First-principles data

* moissanite-6H (silicon carbide), P63mc (form 2) before relaxation: PBEsol average volume per atom 10 Å3/atom; vs experimental value: volume 10.36 Å³/atom (6-layer polytype, diffraction)
* MoNi (space group P4/mmm, no. 123), (001)-plane biaxial strain: +0.8%: LDA mean density of states in a window of roughly ±0.2 eV centred on EF 1.054 states/eV per atom, average electron speed at the Fermi level 3.925 10⁵ m/s, total energy per atom referenced to zero strain 1.284 meV per atom, average in-plane stress (tensile positive) 2.612 GPa
* In2GaAl3P2N4 (space group P1), +1.2% biaxial strain in the (001) plane: HSE06@PBE calculated energy gap 2.2 eV
* Sr₂ScNbO₆ (space group Amm2, no. 38), (010)-plane biaxial strain: +3%, cell clamped out of plane: PBEsol (remark: doubtful) average electron effective mass 1.74 mₑ
* HfZrCl₈ (space group P2, no. 3), (001)-plane biaxial strain: +1.5%, cell clamped out of plane: PBE+D3(BJ) total energy per atom referenced to zero strain 0.780 meV per atom, average in-plane stress (tensile positive) 0.482 GPa
* ScAl₃N₄ (space group Cm, no. 8), (100)-plane biaxial strain: +2%: PBE average electron effective mass 0.30 mₑ
* fcc ruthenium: MACE-MPA-0 (machine-learned potential) average volume per atom 14 Å3/atom; vs experimental value: Ru (P63/mmc): volume 13.57 Å³/atom (diffraction)
* K₄NaAgCl₆ (space group Cmmm, no. 65), +1.12% shear, axes [010] and [001]: revPBE+D3(BJ) (remark: doubtful) reciprocal of the direction-averaged inverse hole effective mass 1.941 mₑ
* NiCo₅Pd₂ (space group P3m1, no. 156), (0001)-plane biaxial strain: +3%: PBE net magnetization 1.2 μ_B/atom
* Cd₆HgTe₇ (space group R3m, no. 160), +3% uniaxial deformation along [0001], cell otherwise fixed: PET-OMat-S (machine-learned potential) total energy per atom referenced to zero strain 5.964 meV per atom, σ (uniaxial, tension positive) 1.720 GPa
* Ga₄P₂AsSb (space group Pm, no. 6): r²SCAN average electron effective mass 0.08 mₑ
* Sr₂LaRuO₆ (space group R-3, no. 148), (11-20)-plane biaxial strain: -1.5%: MACE-MPA-0 (machine-learned potential) average volume per atom 15 Å3/atom
* KErH2 (space group P-3m1): r²SCAN calculated energy gap 0.0 eV
* Au₂InSn (space group P4/mmm, no. 123): PBEsol calculated energy gap 0.0 eV
* Ni2AuIn3 (space group Cccm): SevenNet-l3i5 (machine-learned potential) K0 100 GPa
* tin diselenide, free-standing 2D crystal, biaxially strained in plane by +2.4%: PBE lowest ω_opt(Γ) (< 0 if imaginary) 102.6 cm-1
* B2 CoTi (space group Pm-3m): PBE mean density of states in a window of roughly ±0.2 eV centred on EF 0.893 states/eV per atom, average electron speed at the Fermi level 3.462 10⁵ m/s, degree of spin polarisation around EF 43.15 %, max. atomic spin moment ms 0.942 μ_B
* wurtzite SiGe, (11-20)-plane biaxial strain: +2.4%: LDA (remark: without LO-TO splitting) top zone-centre optical mode 399 cm-1; vs experimental value: Si0.5Ge0.5 (diamond-type random alloy, Fd-3m): highest zone-centre phonon 490 cm⁻¹ (film, 300 K, Raman scattering)
* GeSi₃O₈ (space group C2, no. 5), (001)-plane biaxial strain: +1%: PBE average electron effective mass 0.62 mₑ
* Ta₃Zr₂C₃Si₂ (space group R3m, no. 160): PBEsol ρ_calc 9.694 g/cm^3, mean distance to the closest neighbouring atom 2.310 Å, lattice parameter a 3.198 Å, unit-cell parameter c 47.45 Å, ⟨dNN⟩ (Zr site, 3-fold coordination) 2.253 Å
* InCrO₃ (space group Pna2₁, no. 33): LDA net magnetization 0.6 μ_B/atom
* SrPt2As2 (space group P4/nmm), +1.5% biaxial strain in the (001) plane: PBEsol εzz (z normal to the (001) plane) -1.776 %
* KLiSnN₂ (space group P-4m2, no. 115), (100)-plane biaxial strain: +1%: PBEsol average electron effective mass 0.19 mₑ
* titanium orthosilicate (space group F-43m, no. 216), (001)-plane biaxial strain: -0.75%: rigid-ion Morse (force field) total energy per atom referenced to zero strain 0.634 meV per atom, average in-plane stress (tensile positive) -0.680 GPa
* Zn₅SeTe₄ (space group R3m, no. 160): PBEsol reciprocal of the direction-averaged inverse hole effective mass 0.190 mₑ
* Au₂ZnGeS₄ (space group I-42m, no. 121), at 1.5 GPa: PBEsol average volume per atom 21 Å3/atom
* WMoO₆ (space group Pm, no. 6), +2.4% uniaxial deformation along [010], cell otherwise fixed: rVV10 total energy per atom referenced to zero strain 6.421 meV per atom, σ (uniaxial, tension positive) 6.590 GPa
* PbSb₄Te₇ (space group P-3m1, no. 164): rVV10 ρ_calc 6.394 g/cm^3, mean distance to the closest neighbouring atom 3.130 Å, lattice parameter a 4.436 Å, unit-cell parameter c 24.19 Å, ⟨dNN⟩ (Pb site, 6-fold coordination) 3.265 Å; vs experimental value: a = 4.306, c = 24.017 Å (trigonal)
* SrSeO4 (space group F-43m): PBEsol calculated energy gap 3.0 eV
* tin selenide, free-standing 2D crystal: WC E_vac − E_CBM 3.6 eV
* wurtzite CdS (space group P63mc): PBEsol calculated energy gap 1.1 eV; vs experimental value: band gap 2.42 eV (bulk)
* TaCo₂Al (space group P4/mmm, no. 123): LDA (remark: doubtful: it includes the strain energy of another functional's geometry) ΔHf -0.4 eV atom⁻¹